DFT results

ferberite (WFeO$_{4}$) by r2SCAN+U => volumetric mass density 7.46 g/cm3, formation energy with respect to competing phases -78 meV atom⁻¹; vs experiment: density = 7.6 g/cm³ (ferberite)
Mo$_{2}$MgO$_{6}$ [P4$_{2}$/mnm] by HSE06 => theoretical minimum direct band gap 2.46 eV
HgMoO4 [C2/c] by r2SCAN+U => mean atomic volume 13.8 Å^3/atom; vs experiment: volume = 13.58 Å³/atom (diffraction)
Ag$_{2}$GeTe$_{2}$S [Cmc2$_{1}$] by r2SCAN+rVV10 => formation energy per atom -0.09 eV/atom
Ba7Ca8GeO16 [Pmn21] by r2SCAN0 => formation energy per atom -2.84 eV/atom
HfGeSe3 [Pnma] by derived from HSE06, and from the study of doping limits (r2SCAN+rVV10, against HSE06's band edges) => separation of the n-type and p-type Fermi-level pinning energies 1.28 eV
AlBa$_{4}$Se$_{5}$ [P$\bar{1}$] by r2SCAN+rVV10 => mean atomic volume 34.9 Å^3/atom
BeCoSi [Pnma] by r2SCAN => net magnetic moment μ 0.00 Bohr magnetons per atom
Hf$_{3}$Ge(130) [I$\bar{4}$] by r2SCAN => γ$_{surf}$ 2.00 J m-2
Rh$_{3}$W(0001) [P6$_{3}$/mmc] by r2SCAN => workfunction 5.28 eV
WAl$_{2}$O$_{6}$ [P$\bar{3}$1m] by r2SCAN => formation energy per atom -2.85 eV/atom
ordered CsSn$_{0.5}$Ge$_{0.5}$Br$_{3}$(2$\bar{1}$$\bar{1}$3) [R3] by r2SCAN+rVV10 => γ$_{surf}$ 0.21 J m-2
Mg$_{4}$CaLi$_{4}$ [I4/mmm] by r2SCAN => mean atomic volume 23.2 Å^3/atom
TiO$_{2}$(B) by r2SCAN+rVV10 => net magnetic moment μ 0.00 Bohr magnetons per atom
Nb$_{2}$MgO$_{6}$ [C2] by PBEsol => volumetric mass density 4.55 g/cm3, formation energy with respect to competing phases 66 meV atom⁻¹; vs experiment: Nb2MgO6 (magnocolumbite, Pbcn): density = 4.99 g/cm³
W3Sb2O12 [P63] by r2SCAN+U+rVV10 => volumetric mass density 5.86 g/cm3
MoBiCsO$_{5}$ [P2/c] by r2SCAN => formation energy per atom -1.92 eV/atom
Os$_{3}$As$_{2}$S$_{4}$ [P2$_{1}$/c] by r2SCAN => incompressibility 182 GPa
GeSi$_{14}$C$_{15}$ [Cm] by r2SCAN+rVV10 => formation energy with respect to competing phases 26 meV atom⁻¹, cohesive energy per atom 6.51 eV/atom
CaB$_{2}$O$_{4}$-I by r2SCAN+rVV10 => net magnetic moment μ 0.00 Bohr magnetons per atom
Ti$_{7}$LaBa$_{31}$BN$_{32}$ [P1] by r2SCANh => mean atomic volume 21.1 Å^3/atom
B3 MgS by r2SCANh => formation energy per atom -1.68 eV/atom; vs experiment: MgS (Fm-3m): formation enthalpy = -347 kJ/mol (298 K)
Ti$_{16}$N$_{17}$ [I4/m] by r2SCAN+rVV10 => net magnetic moment μ 0.00 Bohr magnetons per atom
UVO3(AsO4)(SeO4) [P-1], (001) surface, atoms: as cut by band alignment in G0W0 (on r2SCAN's bands) => ionization energy (G0W0) 9.45 eV, E$_{vac}$ − E$_{CBM}$ (G_0W_0) 5.78 eV
CuN$_{2}$O$_{6}$ [Cmc2$_{1}$] by r2SCAN+U => net magnetic moment μ 0.00 Bohr magnetons per atom
CoRhGa2 [P4/mmm] by r2SCAN => volumetric mass density 9.88 g/cm3, formation energy with respect to competing phases 7 meV atom⁻¹, cohesive energy per atom 4.41 eV/atom, DOS at E$_{F}$ 0.34 per eV per atom
ThSc$_{8}$Ge$_{2}$S$_{8}$ [C2], helium interstitial by r2SCAN => E$_{b}$ of one added He atom -0.36 eV, excess volume of the cell with one added He atom over the pristine cell 3.1 Å3, change in total magnetic moment of the cell on adding one He atom 0.00 μ_B
Ba6SnO2 [C2/m] by r2SCAN+rVV10 => mean atomic volume 41.0 Å^3/atom
Ga$_{3}$Mo$_{2}$Zr$_{3}$B [P6$_{3}$/mcm] by PBEsol => incompressibility 166 GPa
Rh$_{2}$Be$_{3}$I$_{12}$(10$\bar{1}$1) [P622] by r2SCAN => γ$_{surf}$ 0.07 J m-2
Ca$_{10}$CO$_{27}$P$_{6}$(100) [P1] by r2SCAN => γ$_{surf}$ 0.73 J m-2
Mg2GeO4 [Imma] by r2SCAN+rVV10 => mean atomic volume 10.2 Å^3/atom; vs experiment: Mg2GeO4 (Fd-3m): volume = 10.01 Å³/atom (diffraction)